r2SCAN+rVV10 gives a 2D form of Fe2PCl (space group #99) (3L) (remark: doubtful) a density of states within about 0.2 eV of the Fermi energy of 0.596 states/eV per atom.
r2SCAN+D3(BJ) gives a sheet of GeS2 (space group P42/nmc) (2 layers) a calculated E_gap of 1.72 eV. Experimentally, bulk GeS2 (phase not stated) has a band gap of 3.4 eV.
DFT-LDA predicts that the (11-20) facet of δ1-MoN (4.3 Å thick film) (remark: doubtful: it includes the strain energy of another functional's geometry) has a surface energy γ of 2.54 J/m².
MACE-MPA-0 (machine-learned potential) predicts that rock-salt ZrN has a volume per atom of 12.2 Å^3/atom. Measurements on ZrN (Fm-3m) find a volume of 11.99 Å³/atom (diffraction).
DFT (PBEsol) predicts that a Vac_C^{0} center in antiperovskite Ti3TlC (35 atoms per supercell) has an average outward displacement of the defect's nearest neighbors of -0.037 Å and a maximum host-atom displacement Δr_max of 0.039 Å.
DFT-LDA predicts that ScLaBiAlO6 (space group #146) has a volume per atom of 11.7 Å^3/atom.
DFT (PBEsol) gives the (001) facet of MoOSe (space group #198) (11.1 Å thick film) (remark: doubtful: the cells may differ in a second way, such as a distortion that only some of them made, so their differences needn't come from the stated change) a density of states within about 0.2 eV of the Fermi energy of 0.395 states/eV per atom.
PBE+D3(BJ) predicts that ZrMoS4 (space group #8) has a volume per atom of 18.8 Å^3/atom.